Within r²SCAN+rVV10, BaSeF (P21/c) is found to have an average volume per atom of 26 Å^3/atom.

Within HSE, LiFe2F6 (P321, trigonal) is found to have an average volume per atom of 12 Å^3/atom. As measured, LiFe2F6 (P42nm) has a volume of 11.34 Å³/atom (diffraction).

Sr3CuRu2O9 (C2/c) was studied in HSE, where its average volume per atom equals 12 Å^3/atom.

V6ReSb (Pm-3) was studied in r²SCAN, where its average volume per atom equals 14 Å^3/atom.